Calculated properties

Within PW91, a sheet of W2SSe3 (+2% uniaxial strain in its plane, at right angles to a shortest lattice vector) is found to have a calculated minimum direct energy gap of 1.480 eV. Within HSE06 hybrid DFT, TaVO5 [#6] (under 3 GPa) is found to have a calculated minimum direct energy gap of 2.751 eV. Mg2Zn3O5 [Cm] (+1.2% biaxial strain in the (001) plane) was studied in r2SCAN meta-GGA, where its calculated minimum direct energy gap equals 2.100 eV. Experimentally, Zn0.6Mg0.4O (alloy, wurtzite, P63mc) has an optical gap of 4.35 eV (film, 298 K, approximate, excitonic absorption edge, barrier layers, optical transmittance). Li5Cl4Br [Immm] was studied in GGA-PBEsol, where its calculated minimum direct energy gap equals 5.513 eV. ordered Ge0.375Si0.625 [#156] (under biaxial strain of -3% in the (0001) plane) was studied in GGA-PBE (remark: doubtful: the gap is so narrow that the bands may be crossed or inverted), where its calculated minimum direct energy gap equals 0.760 eV. Within r2SCAN meta-GGA, InAl2As3 [C222] (+1.6% uniaxial strain along [010]) is found to have a calculated minimum direct energy gap of 1.594 eV. Within r²SCAN+D3(BJ), SiBr4 [#14] (under 1 GPa) is found to have a calculated minimum direct energy gap of 4.753 eV. Ba2PbO4 [Pbam] was studied in TPSS, where its calculated minimum direct energy gap equals 1.820 eV. Ge3Si [P63mc] was studied in GFN1-xTB (tight binding) (remark: doubtful: the gap is so narrow that the bands may be crossed or inverted), where its calculated minimum direct energy gap equals 0.440 eV. PbSrTi2O6 [#225] (+2% uniaxial strain parallel to [001]) was studied in AM05, where its calculated minimum direct energy gap equals 1.808 eV. Within HSE06@PBE, SnO2 [P3221] is found to have a calculated minimum direct energy gap of 3.446 eV. As measured, SnO2 (rutile, P42/mnm) has a band gap of 3.8 eV (powder, UV-vis-NIR diffuse reflectance). Within HSE06@PBE, CaGa2PbO6 [#148] (under 3 GPa) is found to have a calculated minimum direct energy gap of 3.944 eV.